With DFT-PBEsol, we obtain for Pd₂ScCd₂ (#12) (remark: without LO-TO splitting) a highest zone-center phonon frequency of 223 cm-1.
With DFT-HSE06, we obtain for In₂Ni₂Sr (#139) (remark: without LO-TO splitting) a highest zone-center phonon frequency of 181 cm-1.
With PET-MAD-S 1.6 (machine-learned potential), we obtain for TiRuAl2 (F-43m) (remark: without LO-TO splitting) a highest zone-center phonon frequency of 368 cm-1.
With DFT-r2SCAN, we obtain for ZnCaSSe (#25) (remark: without LO-TO splitting) a highest zone-center phonon frequency of 286 cm-1.
Calculations on Rh₃Ta (#194) with DFT-HSE06 (remark: without LO-TO splitting) yield a highest zone-center phonon frequency of 262 cm-1.
With rVV10, we obtain for β-As₂Te₃ (+1.6% biaxial strain in the (0001) plane) (remark: without LO-TO splitting) a highest zone-center phonon frequency of 174 cm-1. Experiment gives unstrained As2Te3 (R-3m) a highest zone-centre phonon of 198.3 cm⁻¹ (powder, 295 K, Raman scattering).
Calculations on VNa₃S₃Se (#160) with DFT-HSE06 (remark: without LO-TO splitting) yield a highest zone-center phonon frequency of 493 cm-1.
Calculations on WNbSeTe₃ (#156) with r²SCAN+rVV10 (remark: without LO-TO splitting) yield a highest zone-center phonon frequency of 282 cm-1.
Calculations on TaSe₂ (#166) (+2% biaxial strain in the (0001) plane) with HSE06+D3(BJ) (remark: without LO-TO splitting) yield a highest zone-center phonon frequency of 278 cm-1.
Calculations on ScZrSi4 (F-43m) with DFT (LDA) (remark: without LO-TO splitting) yield a highest zone-center phonon frequency of 425 cm-1.
Calculations on Zn₃HgTeSe₃ (#6) with PET-MAD-S 1.6 (machine-learned potential) (remark: without LO-TO splitting) yield a highest zone-center phonon frequency of 215 cm-1.
With DFT-PBEsol, we obtain for InAl4PSb4 (R3m) (on the lattice of GaAl4PSb4) (remark: without LO-TO splitting) a highest zone-center phonon frequency of 430 cm-1.
Calculations on Li₅PS (#123) with PET-OMat-S (machine-learned potential) (remark: without LO-TO splitting) yield a highest zone-center phonon frequency of 477 cm-1.
Calculations on SnCoMnTi (#216) (+1.5% biaxial strain in the (001) plane) with DFT-HSE06 (remark: without LO-TO splitting) yield a highest zone-center phonon frequency of 289 cm-1.
Calculations on VRbCl₃ (#194) (on the lattice of CsVCl3) with DFT-r2SCAN (remark: without LO-TO splitting) yield a highest zone-center phonon frequency of 324 cm-1.
Calculations on SnCd3SSe3 (R3m) (at 1 GPa) with DFT-PBEsol (remark: without LO-TO splitting) yield a highest zone-center phonon frequency of 218 cm-1.
With PET-OMat-S (machine-learned potential), we obtain for InGa3AlSb5 (R3m) (+2% biaxial strain in the (0001) plane, other dimensions held) (remark: without LO-TO splitting) a highest zone-center phonon frequency of 300 cm-1.
With DFT-PBEsol, we obtain for Na2Pb2S3 (C2/m) (+1.5% uniaxial strain along [001], other dimensions held) (remark: without LO-TO splitting) a highest zone-center phonon frequency of 246 cm-1.
Calculations on SbF₃ (#40) (at 2 GPa) with PET-OMAD-S+D3(BJ) (machine-learned potential) (remark: doubtful: it relaxed to a cell whose proportions differ from the given one's by over 8%; without LO-TO splitting) yield a highest zone-center phonon frequency of 530 cm-1.
With PET-OMat-S (machine-learned potential), we obtain for Y5Te (P4/mmm) (remark: without LO-TO splitting) a highest zone-center phonon frequency of 150 cm-1.
Calculations on KAgC2 (P4/mmm) (-2.25% biaxial strain in the (110) plane) with DFT-r2SCAN (remark: without LO-TO splitting) yield a highest zone-center phonon frequency of 2081 cm-1. When unstrained KAgC2 (P4/mmm) is measured, the highest zone-centre phonon is 1963 cm⁻¹ (Raman).
Calculations on MgSbTe2Br (C2/m) (on the lattice of MgSbSe2Br) with DFT-PBEsol (remark: without LO-TO splitting) yield a highest zone-center phonon frequency of 388 cm-1.
With DFT-PBEsol, we obtain for Hg₃Cd₃S₄Se₂ (#156) (remark: without LO-TO splitting) a highest zone-center phonon frequency of 285 cm-1.
With PET-MAD-S 1.6 (machine-learned potential), we obtain for Pt₂YBa (#38) (remark: without LO-TO splitting) a highest zone-center phonon frequency of 141 cm-1.